| compound | symmetry | system | theory | remark | result | measured |
|---|---|---|---|---|---|---|
| La2IrSi3 | P6/mmm | - | DFT (r2SCAN) | - | 300 K resistivity of 8-nm-wide square nanowires calculated with the r²SCAN functional 66.8 micro-ohm cm | - |
| hexagonal Zn(NO₂)F₃ | P6₃/m, #176 | - | BSE on r²SCAN | - | linear dichroism in N K-edge XAS 23.04 Mb; Bethe-Salpeter exciton binding energy Eb of the first N 1s absorption peak 8.5 eV | - |
| hexagonal TaAu₂(112̄0) | P6/mmm, #191 | - | r²SCAN+rVV10 | - | workfunction 5.47 eV | - |
| tetragonal FeNi(213) | I4₁/amd, #141 | - | DFT (r2SCAN) | - | specific surface energy 2.40 J/m² | - |
| Zn2Pt2SnO8 | Pm | - | DFT (r2SCAN) | - | magnetic moment 0.00 μ_B/atom | - |
| X1-neodymium monosilicate | - | - | hybrid DFT (HSE06) | 4f levels left out | theoretical band gap 6.37 eV | - |
| pyrochlore Lu₂V₂O₇ | Fd3̄m, #227 | - | r²SCAN+U | - | magnetic moment 0.18 μ_B/atom | net moment = 0.176 μB/atom (at 5 K, by magnetisation measurements, on a polycrystal) |
| Ba4Pt11In | R-3m | (0001) surface | DFT (r2SCAN) | - | specific surface energy 0.76 J/m² | - |
| L12 CoPd₃ | - | - | phonons alone in PBEsol, with the spins held in order, at 300 K | - | ρph(300 K) 4.04 micro-ohm cm; electron mean free path due to electron-phonon scattering at 300 K 42.5 nm | - |
| orthorhombic Mg₂Si₅O₁₂ | I222, #23 | - | hybrid DFT (HSE06) | - | theoretical band gap 6.80 eV | - |
| trigonal HfNb₅Mo₆ | P3̄m1, #164 | - | DFT (r2SCAN) | - | atomic volume 16.9 Å^3/atom | - |
| trigonal PdAu₃Sb₄ | P3̄m1, #164 | - | DFT (r2SCAN) | - | crystal density 10.70 g/cc; energy above the convex hull of competing phases 51 meV per atom; cohesive energy per atom 3.17 eV/atom; density of states at the Fermi level 0.32 per eV per atom | - |